Simulation summary

## triclinic ZrSiP2 (P1, triclinic), tellurium replacing phosphorus (next to 1 Si), on 1 of 14 sublattice sites
BEEF-vdW results
near-Fermi-level density of states (DOS, window half-width ≈ 0.4 eV): 0.233 states/eV per atom

## tetragonal LaIr2B2C(100) (I4/mmm, tetragonal), film thickness 9.6 Å
DFT (PBEsol) results
work function φ: 4.22 eV

## sillimanite (Al2SiO5) (Pnma, orthorhombic), tellurium replacing aluminum (4-fold site), on 1 of 16 sublattice sites
r2SCAN+D3(BJ)-ATM results
remark: doubtful: the cell isn't fully relaxed
net spin magnetisation per cell: 1 μB
largest atomic spin magnetic moment: 0.170 μB

## In4Al2NP5 (Pm), Sn substituting for P (site 4 of 5), 1 in 10
DFT (LDA) results
remark: doubtful
net spin magnetisation per cell: 0.217 μB
largest atomic spin magnetic moment: 0.048 μB

## orthorhombic Co4PtNi (Pmm2, orthorhombic), neutral cobalt antisite on the nickel site, 36-atom host supercell
DFT (PBEsol) results
near-Fermi-level density of states (DOS, window half-width ≈ 0.4 eV): 1.106 states/eV per atom
spin polarization ratio near the Fermi energy: -56.41 %
net spin magnetisation per cell: 47.32 μB
largest atomic spin magnetic moment: 1.768 μB

## monoclinic Ba2CN2I2 (C2/m, monoclinic)
PET-OMAD-S (machine-learned potential) results
remark: without LO-TO splitting
highest phonon wavenumber at q = 0 (without LO–TO splitting): 1941 cm-1

## Zr3GeO8 (Fmm2), S substituting for O (3-fold site), 1 in 16
hybrid DFT (HSE06) results
unit-cell parameter a: 5.088 angstrom
c-axis lattice parameter: 11.02 angstrom
mean dopant–neighbour distance over the 3 closest atoms: 2.492 angstrom
relative change in mean atomic volume: 7.459 %

## tetragonal Nb8Ir (I4/mmm, tetragonal)
HSE12s results
calculated band-gap energy: 0.00 eV

## CuPtSb (F-43m), (110) surface, 6.4 Å film
DFT (r2SCAN) results
near-Fermi-level density of states (DOS, window half-width ≈ 0.2 eV): 0.351 states/eV per atom

## orthorhombic IrIn3(001) (Cmcm, orthorhombic), film thickness 8.7 Å
DFT (PBEsol) results
work function φ: 3.93 eV

## orthorhombic ScHfIr2 (Immm, orthorhombic)
DFT (PBEsol) results
volume per atom: 16.6 Å³ per atom

## tetragonal SrCrNiP2 (I-4m2, tetragonal), cobalt replacing chromium, on 1 of 5 sublattice sites
PET-OMat-S (machine-learned potential) results
ΔE_sub: -0.22 eV

## Mn2FePdNi8 (Amm2), neutral H interstitial, 24-atom cell, from the pure elements
DFT (PBEsol) results
energy of formation: -0.07 eV

## tetragonal TaO2(110) (I41/a, tetragonal), film thickness 6.8 Å
DFT (PBEsol) results
calculated band-gap energy: 0.41 eV
measured: TaO2 (P42/mnm): band gap 0.3 eV (film, spectroscopic ellipsometry)

## monoclinic Ga8N2As3PSb2 (C2, monoclinic)
hybrid DFT (HSE06) results
ΔE_mix vs. I-42m Ga4NAs2Sb and I-42m Ga4NP2Sb: 0.910 meV atom⁻¹

## trigonal SrLaPt2As2(11-20) (P-3m1, trigonal), film thickness 8.6 Å
r2SCAN+SOC results
work function φ: 3.96 eV